First-principles data

[rev-vdW-DF2] TaAsCl (space group R3m), sheet, 1 layer: cleaving energy = 0.45 J/m^2
[PBE] Cu2InScO4 (space group P-3m1): volume = 13.7 Å³ per atom
[PBEsol] Sc4CdPb (space group P-6m2), (11-20)-oriented surface, 10.0 Å film: specific surface energy = 1.16 J/m^2
[HSE06@PBE] hexagonal cadmium selenide, (10-10)-oriented surface, 15.2 Å film: IP = 6.25 eV [experiment: CdSe (P63mc): ionisation energy 6.62 eV (photoemission)]